formula, symmetry, system, method, remark, result, experiment
tetragonal Sr3Ru2O7, -, -, DFT-r2SCAN, doubtful: it includes the strain energy of another functional's geometry, formation energy -2.26 eV/atom, -
MgLi2, Fd-3m, -, PET-MAD-S 1.6 (machine-learned potential), -, volume 19.9 Å³/atom, -
InAl2P2As, No. 44, at the lattice parameters of GaAl2P2As, DFT-PBE, -, calculated smallest direct gap 1.458 eV, -
simple cubic As, -, -, DFT (LDA), doubtful, density of states within about 0.2 eV of the Fermi level 0.433 states/eV per atom, -
Cd2HgS3, No. 44, (001) plane strained biaxially by -0.75%, DFT-PBE, without LO-TO splitting, highest zone-center phonon frequency 285 cm-1, -
L12 AuCu3, Pm-3m, -, PET-OMat-S (machine-learned potential), -, volume 13.4 Å³/atom, volume 13.08 Å³/atom (diffraction)
Cr4ZnSiC2, No. 187, (0001) plane strained biaxially by -1.6%, DFT-PBEsol, -, lattice constant a 2.777 Å; lattice constant c 12.34 Å; density 6.554 g/cm³; mean distance to the nearest neighbour 2.088 Å; shortest distance from C to its first shell of neighbours 1.913 Å; longest distance from C to its first shell of neighbours 1.960 Å, -
Li4AlTaO6, No. 38, "(100)-plane biaxial strain: +3%, cell clamped out of plane", PET-MAD-S 1.6 (machine-learned potential), -, "energy relative to the unstrained cell 9.152 meV/atom; mean in-plane stress, positive in tension 4.308 GPa", -
PbSn4S5, No. 139, +1% uniaxial deformation along [001], DFT-PBEsol, -, "energy relative to the unstrained cell 1.005 meV/atom; uniaxial stress, positive in tension 1.373 GPa", -
hcp Co, -, +2% uniaxial deformation along [0001], DFT-PBEsol, -, calculated band gap 0.00 eV, "unstrained Co (P63/mmc): band gap 0 eV (a metal, no gap)"
GeZr3O8, No. 115, -, MACE-MPA-0 (machine-learned potential), without LO-TO splitting, highest zone-center phonon frequency 647 cm-1, -
SnGeSSe, -, "sheet, +2% uniaxial strain along a shortest lattice vector, other dimensions held", HSE06@PBE, -, calculated band gap 1.60 eV, -
theta-Al2O3, C2/m, -, PW91, -, hole mass (harmonic mean over directions) 4.254 m_e, -
zinc-blende CdS, No. 216, (111) plane strained biaxially by -1.5%, DFT (LDA), -, mean electron effective mass 0.09 m_e, unstrained CdS (phase not stated): electron mass 0.2 m_e (isotropic)
antiperovskite Mn3GaC, -, antiferromagnetic order between adjacent (111) planes, DFT-r2SCAN, doubtful: it includes the strain energy of another functional's geometry, energy relative to the ferromagnetic start -27.00 meV per Mn atom, -
CdCo2O3, No. 156, -, PET-OMat-S (machine-learned potential), not the ground state, elastic constant C44 16.97 GPa; Poisson's ratio (Hill average) 0.399; longitudinal speed of sound in a polycrystal 5.077 km/s; transverse speed of sound in a polycrystal 2.079 km/s; elastic Debye temperature 292.7 K, -
PbGa2O4, Cc, -0.75% biaxial strain in the (001) plane, PBE0@PBE, -, calculated smallest direct gap 5.591 eV, -
Cu3Bi2, No. 164, -, DFT-PBEsol, -, density of states within about 0.2 eV of the Fermi level 0.412 states/eV per atom, -
Co4GeSi3, No. 4, under an applied pressure of 10 GPa, DFT-PBEsol, -, calculated band gap 0.00 eV, -
PdNiZn2, P4/mmm, -1.6% uniaxial strain along [110], PET-OMat-S (machine-learned potential), -, volume 13.3 Å³/atom, -
Cd2TiO4, No. 55, -, SevenNet-l3i5 (machine-learned potential), without LO-TO splitting, highest zone-center phonon frequency 620 cm-1, -
InAlO3, No. 161, -, DFT-PBE, -, volume 10.5 Å³/atom, -
AgFeO2, No. 63, +1% uniaxial deformation along [100], DFT-PBE, -, lattice constant a 3.049 Å; lattice constant b 5.366 Å; lattice constant c 12.45 Å; density 6.380 g/cm³; mean distance to the nearest neighbour 2.049 Å; shortest distance from O to its first shell of neighbours 2.032 Å, "unstrained AgFeO2 (delafossite, R-3m): density 6.39 g/cm³ (single crystal, Berman balance in toluene)"
beta-PbF2, -, +4.5% [110]/[001] shear strain, DFT-PBE, -, mean distance to the nearest neighbour 2.565 Å; shortest distance from F to its first shell of neighbours 2.565 Å; longest distance from F to its first shell of neighbours 2.636 Å, -